With r²SCAN, we obtain for ZnGeAs2 [R3m] (remark: without LO-TO splitting) a highest Γ-point phonon frequency of 289 cm^-1. In experiments on ZnGeAs2 (I-42d), the highest zone-centre phonon is 276 cm⁻¹ (room-temperature micro-Raman).